With r²SCAN+D3(BJ), we obtain for the (11-20) surface of Ga3PAs2 (P3m1) (5.9 Å film) a valence band maximum below the vacuum level of 5.38 eV.
With SevenNet-0 (machine-learned potential), we obtain for gallium replacing silicon in B2 ruthenium monosilicide (1/16 substitution) an energy of substitution of 0.20 eV.
Calculations on YScAl2N4 (R-3m) with PBEsol yield a computed energy band gap of 0.46 eV.
With HSE06@PBE, we obtain for rhombohedral cesium germanium trichloride a computed minimum direct energy gap of 2.681 eV.
With PBEsol, we obtain for the (010) surface plane of ordered ZnS0.5Se0.5 (Cm) (3.9 Å thick film) a valence band maximum below the vacuum level of 6.15 eV.
Calculations on a sheet of HfSnSe4 (C2/m) (2 layers) with PBE+D3(BJ) yield an effective mass of electrons of 0.46 m0.
With HSE06, we obtain for a free-standing 2D crystal of LaScTe3 (P3m1) (layer number N = 1) (remark: doubtful) a valence band maximum below the vacuum level of 5.28 eV.
With PBE, we obtain for B20 nickel monosilicide (P213) an electronic DOS in a window of about ±0.2 eV centered on the Fermi energy of 0.335 states/eV per atom.
With PET-OMat-S+D3(BJ) (machine-learned potential), we obtain for InTaS2Se2 (Pm) an atomic volume of 22.9 Å³/atom.
With PBE, we obtain for a neutral Li interstitial in AgSbTe2 (R-3m) (28-atom cell) an electronic DOS in a window of about ±0.4 eV centered on the Fermi energy of 0.247 states/eV per atom.
With EAM (force field), we obtain for the (110) surface plane of CoNiCu (I4mm) (8.8 Å thick film) a surface energy γ of 1.82 J m-2.
Calculations on strontium replacing calcium in C15 CaNi2 (1/8 substitution) with PBEsol yield an electronic DOS in a window of about ±0.4 eV centered on the Fermi energy of 0.791 states/eV per atom.
Calculations on sulfur replacing nitrogen in baddeleyite-type TaNO (1/8 substitution) with PBEsol yield an a-axis lattice constant of 5.035 Å, a unit-cell edge length b of 5.092 Å, a cell length c of 5.297 Å, an avg. dopant–NN distance (4 neighbors) of 2.341 Å and a volume change per atom of 4.679 %.
Calculations on ordered In0.5Ga0.25Al0.25As (Pmm2) with PBE yield an a-axis lattice constant of 4.211 Å, a unit-cell edge length b of 8.422 Å, a cell length c of 5.970 Å, a mass per unit volume of 4.911 g/cm³, a mean NN distance of 2.545 Å and a mean bond length at the As site for 4-fold coordination of 2.583 Å.
Calculations on the (110) surface plane of NbRh (P4/mmm) (4.0 Å thick film) with PBEsol yield an electronic DOS in a window of about ±0.2 eV centered on the Fermi energy of 1.207 states/eV per atom.
Calculations on a sheet of PdTaNbS6 (Cm) (1 layer) with PBE (remark: doubtful: it includes the strain energy of another functional's geometry) yield an enthalpy of formation of -0.87 eV atom⁻¹.
With GFN1-xTB (tight binding), we obtain for NbWS2Se2 (P3m1) an electronic DOS in a window of about ±0.4 eV centered on the Fermi energy of 0.522 states/eV per atom, a second-order elastic constant C11 of 139.0 GPa, a second-order elastic constant C12 of 34.17 GPa, a second-order elastic constant C13 of 16.19 GPa, a second-order elastic constant C33 of 93.34 GPa and a second-order elastic constant C44 of -2.91 GPa.
With LAK, we obtain for ordered V2Mo0.5W0.5O8 (C2) an atomic volume of 13.2 Å³/atom.
With r²SCAN, we obtain for germanium replacing aluminum in ordered Al0.25In0.75P (P-43m) (1/4 substitution) an energy of substitution of 2.39 eV.
With LDA, we obtain for titanium replacing vanadium in VW (Cmmm) (dopant: Ti, 12.5%) an electronic DOS in a window of about ±0.4 eV centered on the Fermi energy of 0.954 states/eV per atom.
Calculations on the (110) surface plane of sphalerite-type cadmium telluride (14.0 Å thick film) with HSE06@PBE yield a computed minimum direct energy gap of 1.771 eV. Measurements on bulk CdTe (zinc blende, F-43m) find a band gap of 1.5 eV.
Calculations on the (100) surface of Hg3SeTe2 (I-4m2) (4.5 Å film) with r²SCAN yield an E_vac − E_CBM of 4.03 eV.
Calculations on a neutral missing arsenic atom (next to 2 Al and 2 Ga) in ordered Ga0.2Al0.8As (Imm2) (simulation box of 30 atoms) with LDA yield an average nearest-neighbor outward relaxation at the defect site of -0.275 Å and a displacement d_max of the most displaced host atom of 0.312 Å.
Calculations on ordered In0.25Ga0.5Al0.25Sb0.25As0.75 (Cm) with PBE yield a mass per unit volume of 4.905 g/cm³, a mean NN distance of 2.526 Å, an a-axis lattice constant of 14.02 Å, a unit-cell edge length b of 4.219 Å, a cell length c of 7.296 Å and a conventional unit cell angle β of 100.0 deg.
Calculations on the (110) surface plane of zinc-blende ZnSe (F-43m) (6.1 Å thick film) with HSE06@PBE yield a valence band maximum below the vacuum level of 6.41 eV. Measurements on it find an ionisation energy of 6.82 eV ((110) face).
Calculations on chlorine replacing sulfur (next to 3 W) in NbWS4 (P-6m2) (1/16 substitution) with MACE-MPA-0 (machine-learned potential) (remark: doubtful: it includes the strain energy of another functional's geometry) yield an energy of substitution of 0.89 eV.
With PBE, we obtain for CSi3 (Fmm2) an electronic DOS in a window of about ±0.4 eV centered on the Fermi energy of 0.122 states/eV per atom.
With optB88-vdW, we obtain for the (110) surface plane of Fe2PtNi (Pmmm) (8.5 Å thick film) (remark: doubtful: it includes the strain energy of another functional's geometry) a surface energy γ of 2.28 J m-2.
With HSEsol, we obtain for Na4CrSO8 (Amm2) a computed energy band gap of 4.21 eV.
With PBEsol, we obtain for ordered Ga2P0.5Sb0.5Bi (I-42m) an atomic volume of 27.5 Å³/atom.
With MACE-MPA-0 (machine-learned potential), we obtain for molybdenum replacing tantalum in ordered Ta0.5Nb0.5Co3 (P4/mmm) (1/4 substitution) an energy of substitution of 0.96 eV.
With r²SCAN+rVV10, we obtain for the (11-20) surface of PbCdTe2 (R-3m) (6.7 Å film) a computed minimum direct energy gap of 0.466 eV.